Relaxed structures from a DFT study of Mo on Si's site in Si2CN4 (Aea2)

They can include metastable forms and reference structures, such as a clean host or a free molecule. Learned potentials proposed many of the starting structures, and made any amorphous part.

A periodic cell (C12MoN48Si23, charge +2), relaxed in r2SCAN:
84
Lattice="10.9346 0 0 5.4673 -6.963 -7.2743 5.4673 6.963 -7.2743" pbc="T T T"
C 10.903 -0.176 -14.254
C 16.388 0.007 -14.316
N 19.266 -1.193 -11.891
C 13.67 0.007 -11.903
C 19.138 0.006 -11.902
N 13.527 1.206 -11.914
N 19.016 1.205 -11.857
N 13.804 -1.187 -11.844
Si 7.768 -4.18 -9.781
Si 15.835 -2.736 -9.776
Si 13.159 -4.163 -9.716
Si 10.448 -2.796 -9.728
Si 11.452 2.822 -9.696
Si 16.944 2.812 -9.727
Si 8.714 4.139 -9.681
Si 14.207 4.158 -9.688
C 10.923 0.014 -9.452
C 16.429 0.004 -9.454
N 16.567 1.191 -9.462
N 10.775 -1.182 -9.401
N 16.291 -1.195 -9.364
N 11.066 1.208 -9.436
N 17.118 -3.754 -9.08
N 11.653 -3.777 -8.966
N 8.923 -3.192 -8.981
N 7.511 3.151 -8.955
N 12.974 3.186 -8.97
N 15.719 3.747 -8.958
N 10.245 3.813 -8.964
N 14.395 -3.193 -8.946
Mo 5.957 -4.166 -7.316
Si 11.477 -4.159 -7.294
Si 8.818 -2.776 -7.322
Si 14.113 -2.768 -7.301
Si 7.692 2.782 -7.286
Si 13.104 2.829 -7.294
Si 15.865 3.974 -7.28
Si 10.391 4.163 -7.285
C 8.222 -0.02 -7.052
C 13.611 0.021 -7.067
N 5.55 -5.916 -6.952
N 11.066 -5.76 -7.021
N 8.286 -1.228 -7.02
N 13.736 -1.179 -7.043
N 8.142 1.176 -7.026
N 13.484 1.21 -7.03
N 5.343 5.611 -6.95
N 10.764 5.777 -6.997
N 7.573 -3.775 -6.51
N 12.994 -3.806 -6.538
N 10.282 -3.154 -6.542
N 15.651 -3.074 -6.47
N 6.16 3.058 -6.531
N 11.6 3.179 -6.543
N 8.867 3.804 -6.549
N 14.347 3.758 -6.544
Si 13.141 -4.147 -4.854
Si 10.422 -2.792 -4.858
Si 11.467 2.821 -4.871
Si 8.723 4.157 -4.88
Si 14.216 4.162 -4.879
Si 7.699 -4.136 -4.782
Si 4.92 -2.762 -4.755
Si 6.014 2.809 -4.834
N 10.794 -1.172 -4.607
C 10.931 0.025 -4.603
N 5.348 -1.175 -4.528
C 5.476 0.024 -4.53
N 5.606 1.216 -4.466
N 11.066 1.222 -4.529
N 6.146 -3.792 -4.118
N 11.624 -3.784 -4.119
N 3.401 -3.154 -4.086
N 8.9 -3.139 -4.099
N 13.017 3.15 -4.149
N 7.536 3.173 -4.111
N 4.807 3.827 -4.131
N 10.258 3.836 -4.147
C 8.247 0.004 -2.163
N 2.842 -1.199 -2.14
N 8.41 -1.188 -2.101
C 2.683 -0.012 -2.143
N 2.497 1.185 -2.058
N 8.1 1.199 -2.148

A periodic cell (C12MoN48Si23, atomic moments summing to 1.8 μB), relaxed in r2SCAN with forces of up to 0.18 eV/Å left:
84
Lattice="10.9346 0 0 5.4673 -6.963 -7.2743 5.4673 6.963 -7.2743" pbc="T T T"
C 16.415 0.024 -14.337
C 10.751 -0.217 -14.2
N 19.31 -1.182 -11.91
C 13.66 0.035 -11.852
C 19.147 0.013 -11.913
N 18.979 1.205 -11.857
N 13.929 -1.142 -11.832
N 13.388 1.208 -11.804
Si 7.764 -4.179 -9.772
Si 13.176 -4.148 -9.705
Si 15.925 -2.852 -9.735
Si 10.446 -2.784 -9.724
Si 16.947 2.76 -9.722
Si 11.458 2.866 -9.719
Si 8.69 4.125 -9.655
Si 14.241 4.146 -9.697
N 10.756 -1.147 -9.474
C 16.416 -0.054 -9.473
C 10.931 0.045 -9.496
N 16.547 1.141 -9.503
N 11.099 1.239 -9.46
N 16.271 -1.247 -9.376
N 17.168 -3.839 -9.104
N 11.679 -3.723 -8.955
N 8.946 -3.203 -8.983
N 12.974 3.227 -8.97
N 15.735 3.705 -8.953
N 10.237 3.813 -8.951
N 14.452 -3.276 -8.911
N 7.52 3.083 -8.94
Mo 5.76 -4.252 -7.255
Si 11.489 -4.117 -7.287
Si 8.747 -2.857 -7.306
Si 14.127 -2.709 -7.3
N 13.482 -1.154 -7.331
Si 7.715 2.747 -7.261
Si 13.136 2.857 -7.298
Si 15.928 4.006 -7.28
Si 10.399 4.171 -7.279
C 13.52 0.045 -7.194
N 11.119 -5.746 -7.058
N 8.307 -1.239 -7.076
C 8.265 -0.036 -7.049
N 8.231 1.169 -6.96
N 13.538 1.238 -7.023
N 10.778 5.794 -7.012
N 15.99 -5.99 -6.857
N 5.54 5.568 -6.941
N 14.385 3.79 -6.562
N 7.576 -3.84 -6.537
N 12.996 -3.756 -6.522
N 10.27 -3.156 -6.541
N 6.174 3 -6.527
N 11.628 3.203 -6.545
N 8.876 3.815 -6.541
N 15.619 -2.824 -6.447
Si 7.656 -4.111 -4.854
Si 13.14 -4.132 -4.851
Si 10.409 -2.812 -4.86
Si 11.506 2.826 -4.87
Si 8.768 4.189 -4.866
Si 14.247 4.162 -4.891
Si 4.881 -2.684 -4.756
Si 6.051 2.822 -4.826
N 10.796 -1.188 -4.598
C 10.962 0.007 -4.629
N 11.129 1.201 -4.6
C 5.449 0.059 -4.375
N 5.717 1.227 -4.425
N 5.179 -1.11 -4.239
N 13.054 3.157 -4.169
N 11.617 -3.796 -4.112
N 6.131 -3.709 -4.126
N 3.381 -3.159 -4.058
N 8.894 -3.163 -4.102
N 7.561 3.231 -4.095
N 4.831 3.825 -4.132
N 10.284 3.805 -4.138
C 2.734 -0.043 -2.178
C 8.255 -0.004 -2.188
N 2.7 1.161 -2.242
N 7.995 1.17 -2.217
N 8.518 -1.179 -2.102
N 2.754 -1.244 -2.049

A periodic cell (C12MoN48Si23, charge -2), relaxed in r2SCAN with forces of up to 0.33 eV/Å left:
84
Lattice="10.9346 0 0 5.4673 -6.963 -7.2743 5.4673 6.963 -7.2743" pbc="T T T"
C 16.385 0.032 -14.323
C 10.739 -0.151 -14.111
N 13.771 -1.212 -11.875
N 19.363 -1.2 -11.906
C 19.17 -0.007 -11.929
N 18.955 1.18 -11.887
C 13.712 -0.007 -11.835
N 13.657 1.193 -11.728
Si 13.136 -4.151 -9.725
Si 10.404 -2.854 -9.744
Si 15.854 -2.82 -9.672
Si 11.474 2.779 -9.738
Si 16.987 2.825 -9.715
Si 14.241 4.143 -9.664
Si 8.78 4.169 -9.74
Si 7.59 -4.098 -9.632
N 10.776 -1.207 -9.619
N 16.114 -1.136 -9.574
C 10.945 -0.022 -9.496
C 16.396 0.026 -9.515
N 16.677 1.2 -9.413
N 11.112 1.165 -9.319
N 11.619 -3.803 -8.966
N 8.906 -3.169 -8.963
N 14.293 -3.133 -9.007
N 7.557 3.211 -8.966
N 12.984 3.18 -8.966
N 10.278 3.775 -8.967
N 17.051 -3.715 -8.912
N 15.753 3.754 -8.942
Si 14.021 -2.593 -7.384
N 13.085 -1.144 -7.424
Si 11.5 -4.118 -7.273
Si 8.803 -2.832 -7.28
Si 7.71 2.8 -7.305
Si 13.125 2.83 -7.287
Si 15.912 4.064 -7.252
Si 10.404 4.159 -7.299
C 13.277 0.031 -7.217
C 8.277 -0.008 -7.083
N 8.205 1.197 -7.092
N 10.761 5.799 -7.051
N 11.072 -5.736 -6.987
N 8.367 -1.207 -7.016
N 13.456 1.202 -6.966
N 5.134 -5.926 -6.766
Mo 5.781 -4.09 -6.771
N 5.452 5.596 -6.817
N 13.025 -3.776 -6.557
N 15.483 -2.389 -6.62
N 6.169 3.015 -6.562
N 7.742 -3.862 -6.487
N 10.344 -3.088 -6.529
N 11.629 3.231 -6.521
N 14.367 3.741 -6.53
N 8.889 3.81 -6.54
Si 4.963 -2.765 -4.99
Si 13.198 -4.129 -4.881
Si 6.012 2.723 -4.876
Si 8.721 4.137 -4.854
Si 14.217 4.113 -4.855
Si 7.74 -4.158 -4.822
Si 10.445 -2.787 -4.835
Si 11.467 2.862 -4.84
C 10.951 0.028 -4.6
N 5.661 1.113 -4.556
N 11.089 1.222 -4.641
N 10.808 -1.167 -4.5
C 5.575 -0.088 -4.45
N 5.502 -1.278 -4.26
N 6.168 -3.906 -4.148
N 11.665 -3.774 -4.119
N 3.469 -3.176 -4.123
N 8.935 -3.142 -4.064
N 7.514 3.13 -4.135
N 12.971 3.203 -4.078
N 4.79 3.695 -4.131
N 10.234 3.803 -4.108
N 2.942 -1.167 -2.171
C 2.733 0.026 -2.191
N 2.53 1.213 -2.159
N 8.043 1.179 -2.205
C 8.247 -0.007 -2.149
N 8.447 -1.192 -2.035

A periodic cell (C12MoN48Si23, charge -2, atomic moments summing to 1.7 μB), relaxed in r2SCAN with forces of up to 0.18 eV/Å left:
84
Lattice="10.9346 0 0 5.4673 -6.963 -7.2743 5.4673 6.963 -7.2743" pbc="T T T"
C 16.393 0.038 -14.327
C 21.386 -0.178 -14.199
N 13.767 -1.198 -11.863
N 19.354 -1.209 -11.898
C 19.146 -0.019 -11.903
C 13.72 0.007 -11.832
N 18.916 1.163 -11.837
N 13.668 1.209 -11.741
Si 13.146 -4.149 -9.719
Si 10.413 -2.851 -9.731
Si 15.868 -2.824 -9.656
Si 11.496 2.797 -9.733
Si 16.991 2.822 -9.704
Si 14.25 4.145 -9.665
Si 8.795 4.16 -9.741
Si 7.612 -4.107 -9.629
N 10.773 -1.202 -9.59
N 16.128 -1.141 -9.541
C 10.953 -0.015 -9.511
C 16.418 0.02 -9.49
N 11.127 1.174 -9.378
N 16.707 1.192 -9.396
N 11.631 -3.796 -8.958
N 8.916 -3.169 -8.952
N 14.307 -3.142 -8.993
N 7.562 3.226 -8.963
N 13.003 3.178 -8.954
N 10.291 3.778 -8.96
N 17.063 -3.748 -8.922
N 15.752 3.742 -8.934
Si 14.066 -2.636 -7.353
N 13.141 -1.171 -7.387
Si 11.498 -4.112 -7.267
Si 8.799 -2.799 -7.27
Si 7.719 2.832 -7.298
Si 13.131 2.816 -7.274
Si 10.42 4.166 -7.29
C 13.314 0.01 -7.203
Si 15.912 4.077 -7.249
C 8.302 0.034 -7.086
N 8.217 1.237 -7.074
N 10.79 5.802 -7.055
N 11.055 -5.727 -6.99
N 8.409 -1.163 -7.038
N 13.472 1.189 -6.972
N 15.595 -5.982 -6.894
N 5.451 5.635 -6.9
Mo 5.752 -4.28 -6.849
N 15.531 -2.429 -6.606
N 7.71 -3.782 -6.474
N 13.022 -3.789 -6.545
N 10.344 -3.078 -6.525
N 6.185 3.055 -6.547
N 11.634 3.223 -6.512
N 14.373 3.73 -6.523
N 8.903 3.829 -6.533
Si 4.971 -2.779 -4.987
Si 13.194 -4.148 -4.876
Si 6.022 2.74 -4.867
Si 14.219 4.107 -4.852
Si 7.762 -4.138 -4.832
Si 10.46 -2.784 -4.831
Si 11.472 2.862 -4.829
Si 8.735 4.155 -4.847
C 10.954 0.031 -4.594
N 5.667 1.121 -4.577
N 11.071 1.228 -4.632
N 10.829 -1.165 -4.496
C 5.578 -0.08 -4.473
N 5.499 -1.271 -4.286
N 6.191 -3.871 -4.146
N 11.675 -3.773 -4.106
N 3.485 -3.21 -4.12
N 8.95 -3.132 -4.063
N 7.528 3.144 -4.129
N 12.987 3.184 -4.074
N 4.796 3.709 -4.12
N 10.245 3.814 -4.098
N 2.975 -1.168 -2.216
C 2.757 0.022 -2.202
C 8.239 -0.009 -2.154
N 8.015 1.171 -2.218
N 2.546 1.206 -2.136
N 8.451 -1.193 -2.042

A periodic cell (C12MoN48Si23, charge -2, atomic moments summing to 3.3 μB), relaxed in r2SCAN with forces of up to 0.12 eV/Å left:
84
Lattice="10.9346 0 0 5.4673 -6.963 -7.2743 5.4673 6.963 -7.2743" pbc="T T T"
C 16.431 0.051 -14.333
N 19.303 -1.208 -11.904
C 19.154 -0.01 -11.92
C 13.642 0.104 -11.87
N 18.985 1.181 -11.857
N 13.32 1.265 -11.892
N 13.964 -1.063 -11.788
Si 7.75 -4.227 -9.761
Si 13.187 -4.111 -9.696
Si 15.986 -2.961 -9.678
Si 10.43 -2.789 -9.718
Si 16.936 2.714 -9.691
Si 11.455 2.901 -9.696
Si 14.236 4.142 -9.676
Si 8.674 4.117 -9.628
N 10.746 -1.136 -9.526
C 10.924 0.057 -9.538
N 16.567 1.077 -9.464
N 11.097 1.252 -9.504
N 16.434 -1.333 -9.357
C 16.498 -0.133 -9.438
N 17.133 -4.081 -9.191
N 8.929 -3.198 -8.98
N 11.678 -3.707 -8.943
N 14.437 -3.22 -8.921
N 7.509 3.073 -8.908
N 12.97 3.225 -8.935
N 15.727 3.681 -8.937
N 10.216 3.808 -8.904
N 13.42 -1.17 -7.366
N 15.453 -6.12 -7.308
Si 11.501 -4.081 -7.27
Si 8.761 -2.795 -7.306
Si 14.175 -2.708 -7.271
Si 13.122 2.841 -7.269
Si 15.926 4.054 -7.262
N 8.527 -1.111 -7.205
C 13.462 0.023 -7.195
Si 7.717 2.807 -7.219
Si 10.401 4.195 -7.247
Mo 5.706 -4.428 -7.122
C 8.383 0.068 -7.059
C 15.885 6.704 -7.134
N 11.11 -5.717 -7.045
N 13.48 1.215 -6.995
N 10.822 5.816 -7.018
N 8.28 1.26 -6.861
N 5.485 5.602 -6.894
N 14.379 3.758 -6.551
N 13.004 -3.749 -6.502
N 7.561 -3.61 -6.5
N 10.291 -3.124 -6.523
N 6.173 3.035 -6.511
N 11.614 3.213 -6.514
N 8.868 3.9 -6.511
N 15.605 -2.698 -6.399
Si 7.613 -4.013 -4.883
Si 14.247 4.135 -4.888
Si 13.157 -4.149 -4.839
Si 10.421 -2.834 -4.828
Si 6.062 2.834 -4.817
Si 11.498 2.825 -4.833
Si 8.776 4.259 -4.824
Si 4.854 -2.648 -4.75
C 10.966 -0.014 -4.612
N 11.1 1.182 -4.65
N 10.833 -1.214 -4.526
N 5.782 1.218 -4.454
C 5.421 0.077 -4.332
N 13.067 3.127 -4.175
N 11.62 -3.847 -4.091
N 6.148 -3.587 -4.052
N 8.91 -3.173 -4.07
N 5.068 -1.06 -4.133
N 7.557 3.286 -4.083
N 4.82 3.795 -4.115
N 10.283 3.819 -4.119
N 3.377 -3.186 -4.014
N 2.892 1.138 -2.331
N 7.958 1.179 -2.285
C 2.806 -0.058 -2.2
C 8.231 0.008 -2.217
N 8.48 -1.172 -2.122
N 2.732 -1.254 -2.014

A periodic cell (C12MoN48Si23, charge -4), relaxed in r2SCAN with forces of up to 0.20 eV/Å left:
84
Lattice="10.9346 0 0 5.4673 -6.963 -7.2743 5.4673 6.963 -7.2743" pbc="T T T"
C 16.4 0.013 -14.256
N 13.704 -1.286 -11.858
C 19.208 -0.01 -11.907
N 19.028 1.183 -11.891
N 19.355 -1.208 -11.826
C 13.682 -0.076 -11.821
N 13.659 1.128 -11.724
Si 10.453 -2.898 -9.684
Si 15.825 -2.811 -9.659
Si 11.528 2.779 -9.684
Si 17.022 2.806 -9.692
Si 8.834 4.17 -9.734
Si 13.216 -4.381 -9.629
Si 7.61 -4.085 -9.609
N 16.049 -1.115 -9.594
Si 14.267 4.204 -9.613
N 10.801 -1.239 -9.5
C 16.462 0.009 -9.537
C 10.964 -0.046 -9.442
N 16.89 1.137 -9.449
N 11.114 1.15 -9.321
N 14.259 -3.104 -9.038
N 7.595 3.243 -8.953
N 11.64 -3.885 -8.937
N 17.075 -3.654 -8.92
N 8.933 -3.19 -8.916
N 13.029 3.138 -8.925
N 15.76 3.626 -8.925
N 10.313 3.771 -8.93
Si 14.043 -2.64 -7.396
N 13.134 -1.159 -7.37
N 15.662 -5.717 -7.259
Si 7.678 2.867 -7.276
Si 10.434 4.137 -7.254
Si 15.88 4.295 -7.311
Si 11.514 -4.15 -7.248
Si 8.801 -2.845 -7.228
C 13.323 0.016 -7.167
Si 13.179 2.825 -7.248
N 16.049 5.914 -7.239
C 8.195 0.007 -7.053
N 8.398 -1.184 -7.018
N 7.995 1.201 -7.045
N 10.753 5.784 -7.002
N 11.08 -5.756 -6.877
Mo 5.743 -4.262 -6.893
N 13.496 1.189 -6.913
N 15.509 -2.453 -6.65
N 7.748 -3.888 -6.451
N 13.02 -3.765 -6.532
N 10.356 -3.101 -6.505
N 11.661 3.206 -6.49
N 6.196 3.294 -6.512
N 14.399 3.735 -6.486
N 8.933 3.753 -6.499
Si 5.018 -2.82 -5.028
Si 13.234 -4.13 -4.878
Si 6.025 2.762 -4.875
Si 7.775 -4.187 -4.792
Si 10.461 -2.821 -4.803
N 5.555 1.135 -4.76
Si 11.493 2.845 -4.81
Si 8.707 4.057 -4.803
Si 14.251 4.115 -4.832
C 5.563 -0.071 -4.603
C 10.978 0.005 -4.575
N 11.119 1.202 -4.613
N 10.851 -1.191 -4.5
N 5.542 -1.263 -4.403
N 6.213 -3.907 -4.093
N 11.709 -3.791 -4.099
N 3.518 -3.188 -4.118
N 7.544 2.999 -4.086
N 13.004 3.189 -4.055
N 4.817 3.715 -4.077
N 10.248 3.782 -4.091
N 8.964 -3.174 -4.035
N 3.048 -1.141 -2.217
C 2.756 0.034 -2.185
N 2.481 1.206 -2.112
N 8.459 -1.208 -1.984
N 8.155 1.085 -1.91
C 8.773 -0.024 -1.483
C 9.876 0.034 -0.416

A periodic cell (C12MoN48Si23, charge -4, atomic moments summing to 1.5 μB), relaxed in r2SCAN with forces of up to 0.21 eV/Å left:
84
Lattice="10.9346 0 0 5.4673 -6.963 -7.2743 5.4673 6.963 -7.2743" pbc="T T T"
C 16.399 0.011 -14.239
N 13.669 -1.288 -11.864
C 19.187 -0.023 -11.904
N 18.971 1.161 -11.917
N 19.361 -1.218 -11.807
C 13.649 -0.075 -11.845
N 13.624 1.129 -11.77
N 11.763 3.162 -11.233
Si 10.47 -2.887 -9.676
Si 15.828 -2.756 -9.688
Si 17.049 2.827 -9.694
Si 8.867 4.167 -9.738
Si 13.224 -4.384 -9.637
Si 7.64 -4.077 -9.643
N 15.959 -1.051 -9.591
Si 11.569 2.803 -9.616
Si 14.276 4.182 -9.608
N 10.794 -1.223 -9.499
C 16.434 0.05 -9.536
C 10.974 -0.032 -9.423
N 16.912 1.157 -9.449
N 11.138 1.162 -9.292
N 17.133 -3.542 -9
N 14.274 -3.114 -9.049
N 11.658 -3.875 -8.933
N 8.954 -3.213 -8.91
N 13.08 3.111 -8.866
N 7.616 3.259 -8.947
N 15.788 3.647 -8.925
N 10.331 3.786 -8.897
Si 14.019 -2.638 -7.412
N 13.119 -1.153 -7.396
Si 7.693 2.866 -7.275
Si 15.89 4.275 -7.305
N 15.593 -5.733 -7.205
Si 11.501 -4.149 -7.248
Si 8.765 -2.859 -7.223
Si 13.204 2.806 -7.199
Si 10.443 4.139 -7.227
N 16.011 5.91 -7.23
C 8.199 0.004 -7.068
C 13.32 0.011 -7.143
N 8.009 1.2 -7.054
Mo 5.66 -4.256 -7.029
N 8.396 -1.187 -7.042
N 10.76 5.78 -6.952
N 11.07 -5.757 -6.894
N 13.503 1.171 -6.838
N 15.481 -2.501 -6.66
N 13.002 -3.757 -6.532
N 10.324 -3.125 -6.501
N 11.672 3.198 -6.477
N 6.211 3.295 -6.507
N 14.428 3.73 -6.469
N 8.938 3.752 -6.49
N 7.661 -3.857 -6.439
Si 5.068 -2.944 -5.04
Si 13.243 -4.134 -4.881
Si 6.034 2.737 -4.871
Si 7.751 -4.169 -4.773
Si 10.466 -2.823 -4.806
N 5.554 1.121 -4.765
Si 11.499 2.849 -4.799
Si 8.703 4.065 -4.803
Si 14.276 4.113 -4.822
C 5.559 -0.099 -4.66
C 10.959 0.017 -4.569
N 11.088 1.217 -4.569
N 5.529 -1.292 -4.514
N 10.837 -1.182 -4.531
N 11.729 -3.768 -4.096
N 3.551 -3.24 -4.109
N 7.558 2.986 -4.089
N 13.036 3.16 -4.084
N 4.84 3.715 -4.068
N 10.26 3.821 -4.109
N 8.99 -3.204 -4.026
N 3.07 -1.133 -2.254
C 2.754 0.036 -2.204
N 2.438 1.2 -2.11
N 8.447 -1.222 -2.012
N 8.157 1.076 -1.917
C 8.758 -0.043 -1.508
C 9.842 0.007 -0.407

A periodic cell (C12MoN48Si23, charge -3, atomic moments summing to 0.8 μB), relaxed in r2SCAN:
84
Lattice="10.9346 0 0 5.4673 -6.963 -7.2743 5.4673 6.963 -7.2743" pbc="T T T"
C 16.443 0.003 -14.26
N 19.287 -1.185 -11.89
C 19.209 0.018 -11.893
N 13.91 -1.189 -11.779
C 13.648 -0.006 -11.839
N 13.38 1.17 -11.841
N 19.115 1.22 -11.812
Si 7.772 -4.144 -9.686
Si 10.5 -2.812 -9.68
Si 16.962 2.709 -9.686
Si 11.458 2.862 -9.711
Si 14.22 4.152 -9.674
Si 13.23 -4.345 -9.635
Si 15.94 -2.969 -9.633
Si 8.71 4.167 -9.626
N 10.933 -1.181 -9.452
C 10.971 0.024 -9.502
N 16.773 1.042 -9.493
N 11.004 1.232 -9.496
N 16.354 -1.328 -9.357
C 16.548 -0.145 -9.45
N 17.175 -3.958 -9.042
N 14.371 -3.175 -8.964
N 8.964 -3.105 -8.952
N 12.967 3.143 -8.951
N 11.675 -3.832 -8.936
N 7.525 3.152 -8.915
N 15.7 3.562 -8.948
N 10.247 3.813 -8.911
N 15.576 -5.776 -7.423
Si 15.828 4.249 -7.358
N 15.927 5.883 -7.366
Si 11.519 -4.146 -7.255
Si 8.816 -2.769 -7.263
Si 14.165 -2.763 -7.302
Si 13.153 2.811 -7.276
N 13.43 -1.211 -7.233
Si 7.655 2.89 -7.224
Si 10.438 4.145 -7.231
Mo 5.75 -4.413 -7.08
C 13.493 -0.012 -7.138
N 8.545 -1.091 -7.039
C 8.237 0.073 -7.003
N 13.536 1.187 -6.996
N 10.853 5.765 -6.964
N 11.083 -5.76 -6.924
N 7.936 1.243 -6.915
N 13.025 -3.801 -6.496
N 7.662 -3.723 -6.525
N 10.347 -3.121 -6.514
N 11.638 3.147 -6.498
N 6.179 3.377 -6.503
N 14.373 3.738 -6.513
N 8.92 3.81 -6.483
N 15.612 -2.785 -6.425
Si 7.655 -4.122 -4.898
Si 6.043 2.902 -4.858
Si 14.249 4.149 -4.864
Si 13.188 -4.134 -4.826
Si 10.423 -2.869 -4.809
Si 4.891 -2.645 -4.766
Si 11.529 2.787 -4.809
Si 8.769 4.129 -4.778
N 5.569 1.276 -4.749
C 11.005 -0.055 -4.558
N 11.211 1.134 -4.595
N 10.824 -1.246 -4.478
C 5.406 0.11 -4.511
N 5.2 -1.055 -4.246
N 11.65 -3.862 -4.088
N 6.132 -3.695 -4.117
N 8.914 -3.242 -4.079
N 7.558 3.126 -4.064
N 13.064 3.163 -4.106
N 10.292 3.736 -4.079
N 4.83 3.842 -4.083
N 3.393 -3.114 -4.023
N 8.378 -1.236 -2.164
N 2.896 1.219 -2.219
C 2.854 0.015 -2.138
N 2.83 -1.189 -2.005
N 8.083 1.057 -2.043
C 8.679 -0.067 -1.652
C 9.788 -0.032 -0.562

A periodic cell (C12MoN48Si23, charge -3, atomic moments summing to 2.3 μB), relaxed in r2SCAN with forces of up to 0.28 eV/Å left:
84
Lattice="10.9346 0 0 5.4673 -6.963 -7.2743 5.4673 6.963 -7.2743" pbc="T T T"
C 16.438 0.008 -14.253
N 19.284 -1.201 -11.884
C 13.607 -0.005 -11.856
C 19.198 0.003 -11.894
N 13.88 -1.186 -11.802
N 13.326 1.168 -11.85
N 19.092 1.202 -11.816
Si 7.782 -4.142 -9.718
Si 15.932 -2.922 -9.682
Si 10.498 -2.812 -9.668
Si 16.977 2.734 -9.688
Si 11.48 2.867 -9.695
Si 14.229 4.156 -9.663
Si 13.24 -4.348 -9.627
Si 8.733 4.157 -9.63
C 16.535 -0.114 -9.466
C 10.96 0.03 -9.486
N 16.758 1.07 -9.505
N 11.012 1.237 -9.487
N 16.333 -1.295 -9.375
N 10.898 -1.174 -9.43
N 17.181 -3.9 -9.115
N 14.399 -3.187 -8.951
N 15.717 3.583 -8.95
N 11.687 -3.82 -8.929
N 8.961 -3.129 -8.942
N 7.544 3.145 -8.919
N 12.993 3.125 -8.939
N 10.266 3.817 -8.903
N 15.546 -5.787 -7.386
Si 15.845 4.248 -7.352
Si 11.524 -4.142 -7.251
Si 8.794 -2.804 -7.25
Si 14.178 -2.77 -7.291
Si 13.167 2.805 -7.265
N 15.927 5.884 -7.326
Mo 5.728 -4.424 -7.188
N 13.466 -1.215 -7.232
Si 7.661 2.875 -7.23
Si 10.437 4.15 -7.228
C 13.511 -0.017 -7.119
N 8.496 -1.125 -7.04
C 8.216 0.047 -7.006
N 13.53 1.179 -6.961
N 11.083 -5.756 -6.926
N 7.941 1.224 -6.924
N 10.836 5.771 -6.946
N 7.631 -3.756 -6.504
N 13.03 -3.799 -6.49
N 10.336 -3.132 -6.508
N 11.646 3.156 -6.51
N 6.19 3.366 -6.497
N 14.393 3.725 -6.515
N 8.918 3.804 -6.488
N 15.635 -2.824 -6.421
Si 7.656 -4.104 -4.862
Si 14.266 4.144 -4.872
Si 13.197 -4.144 -4.824
Si 10.438 -2.856 -4.809
Si 4.911 -2.666 -4.764
Si 11.533 2.803 -4.823
Si 6.051 2.899 -4.847
Si 8.761 4.134 -4.792
N 5.574 1.278 -4.739
C 10.989 -0.032 -4.56
N 11.175 1.161 -4.583
N 10.821 -1.225 -4.496
C 5.407 0.107 -4.514
N 5.19 -1.057 -4.267
N 11.664 -3.841 -4.086
N 6.167 -3.647 -4.071
N 8.937 -3.25 -4.071
N 7.572 3.122 -4.059
N 13.079 3.151 -4.134
N 10.3 3.777 -4.112
N 4.842 3.85 -4.075
N 3.415 -3.144 -4.023
N 8.369 -1.235 -2.159
C 2.84 0.002 -2.159
N 2.855 1.205 -2.242
N 2.834 -1.2 -2.016
N 8.094 1.061 -2.022
C 8.687 -0.073 -1.631
C 9.76 -0.048 -0.539

A periodic cell (C12MoN48Si23, charge -1, atomic moments summing to 0.9 μB), relaxed in r2SCAN with forces of up to 0.24 eV/Å left:
84
Lattice="10.9346 0 0 5.4673 -6.963 -7.2743 5.4673 6.963 -7.2743" pbc="T T T"
C 21.618 -0.188 -14.291
C 16.43 0.029 -14.325
N 19.315 -1.178 -11.914
C 13.643 0.038 -11.859
C 19.162 0.019 -11.924
N 19.001 1.211 -11.871
N 13.953 -1.13 -11.801
N 13.335 1.203 -11.849
Si 7.823 -4.227 -9.796
Si 13.175 -4.156 -9.693
Si 15.974 -2.961 -9.656
Si 10.446 -2.783 -9.721
Si 16.939 2.705 -9.701
Si 11.441 2.878 -9.724
Si 14.226 4.12 -9.7
Si 8.67 4.13 -9.63
N 10.76 -1.143 -9.491
C 10.922 0.05 -9.512
N 16.606 1.066 -9.469
N 11.077 1.245 -9.475
C 16.485 -0.137 -9.439
N 16.366 -1.332 -9.348
N 17.212 -4.015 -9.179
N 11.671 -3.733 -8.951
N 8.944 -3.188 -8.988
N 12.952 3.224 -8.961
N 15.717 3.66 -8.961
N 14.441 -3.299 -8.888
N 7.505 3.085 -8.921
N 10.22 3.809 -8.935
N 13.4 -1.142 -7.432
Mo 5.695 -4.164 -7.279
Si 11.488 -4.106 -7.277
Si 8.747 -2.837 -7.311
Si 14.111 -2.678 -7.291
Si 13.129 2.86 -7.288
Si 15.921 4.04 -7.294
Si 10.395 4.174 -7.267
C 13.471 0.049 -7.24
Si 7.712 2.781 -7.238
N 8.41 -1.186 -7.112
N 15.921 -5.973 -7.011
N 11.144 -5.743 -7.03
C 8.31 0.008 -7.048
N 13.525 1.235 -7.024
N 5.516 5.588 -6.95
N 10.791 5.799 -7.016
N 8.234 1.21 -6.924
N 14.38 3.796 -6.568
N 7.56 -3.754 -6.535
N 12.981 -3.729 -6.498
N 10.263 -3.163 -6.53
N 6.167 3.032 -6.526
N 11.617 3.202 -6.533
N 8.878 3.845 -6.509
N 15.566 -2.69 -6.406
Si 7.608 -4.102 -4.885
Si 11.51 2.82 -4.853
Si 14.247 4.162 -4.9
Si 13.132 -4.126 -4.835
Si 10.397 -2.835 -4.845
Si 6.049 2.839 -4.832
Si 8.781 4.193 -4.821
Si 4.845 -2.638 -4.734
N 10.792 -1.209 -4.57
C 10.975 -0.016 -4.619
N 11.164 1.175 -4.616
N 5.724 1.233 -4.464
C 5.438 0.076 -4.339
N 13.072 3.147 -4.184
N 11.596 -3.839 -4.095
N 6.101 -3.678 -4.121
N 8.877 -3.187 -4.102
N 5.156 -1.081 -4.132
N 7.553 3.23 -4.082
N 4.826 3.828 -4.128
N 10.288 3.778 -4.101
N 3.351 -3.14 -4.03
N 2.944 1.143 -2.366
C 2.836 -0.05 -2.209
C 8.245 -0.022 -2.197
N 7.957 1.147 -2.24
N 8.526 -1.193 -2.11
N 2.738 -1.24 -2.003
